Simulation summary

At the HSE level, In substituting for Zn (site 1 of 2) in Zn3V2O8 (space group Cmce) (1 in 6) shows a theoretical widest band gap in the vicinity of the Fermi level of 2.911 eV, a theoretical energy gap between occupied and unoccupied states of 0.381 eV, a total spin moment ms of the cell of 1 μ_B and a largest local magnetic moment (spin contribution) of 0.439 μ_B. As measured, undoped Zn3V2O8 (Cmce) has a band gap of 2.96 eV (powder, UV-vis absorption edge with integrating sphere).
At the HSE level, the (100) surface of orthorhombic Ir-Co compound Ir3Co (space group Imm2, No. 44) (8.1-Å-thick slab) shows a theoretical VBM–CBM gap of 0.00 eV.
At the GGA-PBEsol level, a Ba atom occupying a Sr lattice site in tetragonal SrPdAgSi2 (strontium palladium silver silicide) (space group I-4m2, No. 119) (substitution level 1/5) shows a substitutional energy of 0.44 eV.
According to SOGGA11, orthorhombic Y-Pt-Al-Ga compound Y2Pt10Al3Ga (space group Amm2, No. 38) (remark: doubtful: it includes the strain energy of another functional's geometry) has a formation energy of -1.01 eV/atom.